Computed values

InB3P4 (P-4m2) / GFN1-xTB (tight binding) / computed band gap 0.0 eV
MgZnO2 (R3m), under an applied pressure of 2.5 GPa / HSE06 / computed band gap 3.4 eV [experimental value: MgZnO2 (alloy, P63mc): band gap 4.5 eV (film)]
Ga2Al3PSb4 (R3m) / HSE06 / computed band gap 0.6 eV
Sc2TiPd3 (Cmmm) / PBEsol+SOC / computed band gap 0.0 eV